Fe2PtPd2Ni3 (Pmm2, no. 25) / PET-OMat-S (machine-learned potential) / volume: 12.9 Å^3/atom
TiPtSi (F-43m, no. 216) / PBE0 / computed band gap: 2.37 eV
Pd3Ni5Si8 (Pm), +3% biaxial strain in the (010) plane, other dimensions held / PW91 / N(E) within ~0.4 eV of E_F: 0.328 states/eV per atom
cupric oxide (P6_3mc, no. 186) / PBE / elastic stiffness constant C13: 114.6 GPa / elastic stiffness constant C33: 228.8 GPa / elastic stiffness constant C44: 16.07 GPa / ν_H: 0.427 / v_L (polycrystal): 5.260 km s⁻¹ / polycrystalline transverse sound velocity: 1.881 km s⁻¹; vs measured: CuO (C2/c): Poisson's ratio = 0.31 (polycrystal, measured elastic data extrapolated to full density)
alpha-Mg3Bi2 (P-3m1) / PBE+D3 (remark: without LO-TO splitting) / highest Γ-point phonon frequency: 238 1/cm
VSSe, sheet / PBEsol / N(E) within ~0.2 eV of E_F: 0.491 states/eV per atom / spin polarization near the Fermi level: -10.79 % / in-plane ⟨Y_2D⟩: 88.07 N/m / highest spin moment of any atom: 0.726 μ_B
NbWS2Se2, two-dimensional structure / PBE (remark: doubtful) / vacuum work function: 5.78 eV
SnGe3 (P-4m2) / PBEsol / cell length a: 4.168 Å / unit-cell parameter c: 5.918 Å / density: 5.437 g/cc / average distance from each atom to its closest neighbor: 2.528 Å
In2GaAlP4 (P-4m2, no. 115) / GLLB-SC / hole eff. mass (directional harmonic avg.): 0.259 m0
HfNbCN (P-6m2, no. 187) / r2SCAN / formation energy per atom: -1.10 eV/atom
NbPdGe (P4/nmm, no. 129) / LDA / N(E) within ~0.2 eV of E_F: 0.666 states/eV per atom
SbNbO4 (Pna21), +0.5% biaxial strain in the (001) plane / PBEsol / lowest zone-center optical phonon frequency (negative if imaginary): 44.57 1/cm / orientationally averaged electronic relative permittivity ε_r,∞: 6.304 / zero-frequency electronic refractive index (directional average): 2.511; vs measured: unstrained SbNbO4 (stibiocolumbite, Pna21): refractive index = 2.3977 (single crystal, at 589 nm, least principal value)
Ta3NbO10 (Pm), -1.2% biaxial strain in the (010) plane / PBE / cell length a: 3.822 Å / unit-cell parameter b: 3.893 Å / unit-cell parameter c: 12.99 Å / density: 6.835 g/cc / average distance from each atom to its closest neighbor: 1.929 Å / shortest center-to-vertex distance in the Nb coordination polyhedron: 1.876 Å
yttrium tantalate (Cmmm, no. 65) / PBEsol / lowest zone-center optical phonon frequency (negative if imaginary): -97.82 1/cm / orientationally averaged electronic relative permittivity ε_r,∞: 4.916 / zero-frequency electronic refractive index (directional average): 2.217
WHfSTe3 (P-3m1), on the lattice of WMoSTe3 / PBE / N(E) within ~0.4 eV of E_F: 0.467 states/eV per atom
MoCo2 (Fd-3m, no. 227) / PBE (remark: doubtful) / spin polarization near the Fermi level: -38.85 % / highest spin moment of any atom: 0.864 μ_B
Li2NbAsO6 (R-3, no. 148) / PET-OMat-S (machine-learned potential) / volume: 10.0 Å^3/atom
zinc-blende SiGe / HSE06 / computed band gap: 1.13 eV; vs measured: Si0.5Ge0.5 (alloy, amorphous): optical gap = 1.43 eV (film, hydrogenated a-Si,Ge:H, about 50 at.% Ge, magnetron sputtered, Tauc plot)
Li4Cr5Sn3O16 (Cm, no. 8) / PBE+U / cell length a: 10.53 Å / unit-cell parameter b: 6.091 Å / unit-cell parameter c: 9.629 Å / conventional-cell β: 90.20 degrees
β-strontium bromide (Fm-3m, no. 225) / r2SCAN / VRH shear modulus G: 11.11 GPa / Hill-averaged Young's modulus: 29.83 GPa / elastic stiffness constant C11: 63.90 GPa / elastic stiffness constant C12: 15.31 GPa / elastic stiffness constant C44: 6.18 GPa
NbSi2C3 (P3m1, no. 156), -1.2% biaxial strain in the (11-20) plane / r2SCAN / cell length a: 3.143 Å / unit-cell parameter c: 15.91 Å / density: 4.475 g/cc / average distance from each atom to its closest neighbor: 1.914 Å / shortest center-to-vertex distance in the C coordination polyhedron: 1.870 Å / first-shell C bond distance (max.): 2.144 Å
MoSiC2 (P3m1), -1.5% biaxial strain in the (0001) plane / PBE / N(E) within ~0.2 eV of E_F: 0.427 states/eV per atom / energy relative to the unstrained structure: 6.550 meV atom⁻¹ / half-trace of the in-plane stress tensor (compression negative): -6.131 GPa
Ni4SiGe3 (Cm, no. 8), -1.6% uniaxial strain along [100] / PBEsol / cell length a: 11.38 Å / unit-cell parameter b: 3.737 Å / unit-cell parameter c: 4.889 Å / density: 7.828 g/cc / average distance from each atom to its closest neighbor: 2.373 Å / shortest center-to-vertex distance in the Si coordination polyhedron: 2.325 Å
SnGeSi2O8 (Imm2), at 5 GPa / HSE06@PBE / computed band gap: 4.72 eV
Zn6SeTe5 (P-3m1, no. 164) / PBEsol / formation energy per atom: -0.19 eV/atom
Cd7MgSe8 (P3m1, no. 156) / HSE06@PBE / computed E_g^dir: 1.515 eV
GeCu2O4 (I-42m) / r2SCAN (remark: doubtful: it includes the strain energy of another functional's geometry) / formation energy per atom: -1.05 eV/atom
Rb4TiPtBr12 (P-3m1, no. 164) / PBEsol (remark: doubtful) / hole eff. mass (directional harmonic avg.): 1.252 m0
PbGe3 (P-4m2, no. 115) / SevenNet-l3i5 (machine-learned potential) / VRH shear modulus G: 13.75 GPa / Hill-averaged Young's modulus: 37.79 GPa / elastic stiffness constant C11: 66.18 GPa / elastic stiffness constant C12: 38.90 GPa / elastic stiffness constant C13: 41.82 GPa / elastic stiffness constant C33: 73.37 GPa
Hf5SiN8 (F-43m, no. 216) / SevenNet-0+D3(BJ) (machine-learned potential) / K_0: 229 GPa
V3Fe3Sn2 (P-6m2, no. 187), +1.5% uniaxial strain along [0001] / PBE / volume: 14.8 Å^3/atom
Pb4SSe3 (Pmmm, no. 47) / PBEsol / K_0: 55 GPa